First-principles data

HSE06 predicts that Hf1 S1 Se1 in P3m1 (-2.4% isotropic strain within the (0001) plane) has a theoretical lowest direct band-gap energy E_dir of 2.041 eV. PBE0@PBE gives wurtzite InP in P63mc (+3.6% uniaxial strain along [0001], other dimensions held) a theoretical lowest direct band-gap energy E_dir of 1.645 eV. In the lab, InP (P63mc) shows a band gap of 1.42 eV (nanostructure, 300 K, photoluminescence). HSE06@PBE gives N8 Si3 Zr3 in P-6 (lattice fixed to that of Ge3Si3N8) (remark: doubtful: a control may not isolate what it is meant to, or may not be quite as described) a theoretical lowest direct band-gap energy E_dir of 2.152 eV. PBE0 gives Cu2O in Pn-3m (+2.4% biaxial strain in the (110) plane) a theoretical lowest direct band-gap energy E_dir of 2.725 eV. As measured, unstrained Cu2O (Pn-3m) has a band gap of 2.0 eV (bulk). r²SCAN+D3(BJ) predicts that Pt1 S4 Sn1 in P3m1 (+1.6% isotropic strain within the (0001) plane) has a theoretical lowest direct band-gap energy E_dir of 1.667 eV. B3LYP gives 4H-silicon a theoretical lowest direct band-gap energy E_dir of 2.632 eV. As measured, Si (diamond structure, Fd-3m) has a smallest direct gap of 3.35 eV (at Gamma point). GW (G₀W₀@PBEsol) gives Al1 B1 N2 in P3m1 (ε_biax = -4.5% in the (0001) plane, all other strains zero) a theoretical lowest direct band-gap energy E_dir of 6.036 eV. PBE predicts that LiTaO3 (lithium tantalate) in Cmcm has a theoretical lowest direct band-gap energy E_dir of 3.730 eV. When LiTaO3 (R3c) is measured, the smallest direct gap is 4.9 eV (298 K). HSE06@PBE gives ordered Ge0.5Si0.5O2 in C2 a theoretical lowest direct band-gap energy E_dir of 6.312 eV. optB88-vdW gives ordered Mg0.5Cd0.5Se in P3m1 a theoretical lowest direct band-gap energy E_dir of 1.380 eV. LDA predicts that 2H-molybdenum ditelluride in P6_3/mmc (uniaxial strain ∥ [11-20]: -1%) has a theoretical lowest direct band-gap energy E_dir of 1.020 eV. When MoTe2 (P63/mmc) is measured, the smallest direct gap is 1.06 eV (roughly, as the A exciton's energy, at an unstated temperature, by spectroscopic ellipsometry, on exfoliated multilayer flakes). r2SCAN gives delafossite CuRhO2 in R-3m (uniaxial strain ∥ [1-100]: +1.6%) a theoretical lowest direct band-gap energy E_dir of 1.467 eV.